DFT results

compound  symmetry  system  experimental value  theory  calculated lowest direct bandgap [eV]
PbS2O5  P21/c  +2% biaxial strain in the (001) plane  -  HSE06@PBE  5.003
AuI  P4₂/ncm  -  -  PBEsol+D3(BJ)  1.562
Zr₃GeO₈  C2/m  with the lattice vectors of Sn₃GeO₈  -  PBE0@PBE  5.020
TaCs₃O₈  I-42m  -  -  HSE06@PBE  5.729
WO₂  R3m  -  -  PBE+D3(BJ)  1.508
alpha-GaN  -  -  band gap 3.44 eV (hexagonal, 298 K)  rSCAN  2.356
ZnSnO3  R32  at 5 GPa  ZnSnO3 (R-3) at ambient pressure: band gap 3.7 eV (powder, optical absorption)  LDA+U  1.842
ordered Ge₀.₁₂₅Si₀.₈₇₅  P-43m  -  -  GW (G₀W₀@PBE)  0.865
TiSiO₄  P2  +4.5% [100]/[001] shear strain  -  DFT (PBEsol)  4.030
PbSi₅Ge₆  P-4m2  -  -  DFT (PBE)  0.187
HgZnSe2  P3m1  -  -  hybrid DFT (HSE06)  0.682
greenockite (CdS)  -  biaxially strained by -0.8% in the (0001) plane  unstrained CdS (P63mc): band gap 2.4 eV (bulk)  HSE06@PBE  1.983
β-Li3N  P63/mmc  -  -  DFT-LDA  2.099
In₄ScYN₆  Cm  -  -  mBJ  2.480
α-CoNaO₂  -  under uniaxial strain of -3% in the [0001] direction  -  DFT (PBEsol)  0.951
ordered ZnTe₀.₂₅Se₀.₇₅  P-43m  at 8 gigapascals  -  DFT (PBE)  1.277
ScAlP2  P3m1  at 4 GPa  -  DFT (PBE)  1.770
ordered Ga₀.₅Al₁.₅O₃  R-3  biaxially strained by +2% in the (0001) plane  Ga0.5Al1.5O3 (alloy, R-3c): band gap 7.88 eV (film, XPS energy-loss onset)  GLLB-SC  7.344
NaCl-type RbH  -  -  band gap 4.91 eV (powder, optical transmission)  rev-vdW-DF2  2.853
ordered CuGa₀.₅Al₀.₅O₂  P-3m1  [0001] axis strained by +2%, remaining dimensions unchanged  -  DFT (PBEsol)  1.907
Al₂YLaO₆  Imm2  -  -  revTPSS  4.097
β-Sn₃N₄  -  -  Sn3N4 (γ, spinel, Fd-3m): band gap 1.55 eV  PBE0  2.097
GaScMgO₄  R3m  -  -  hybrid DFT (HSE06)  4.993
Sr2AlNbO6  P4/mmm  -  -  hybrid DFT (HSE06)  2.407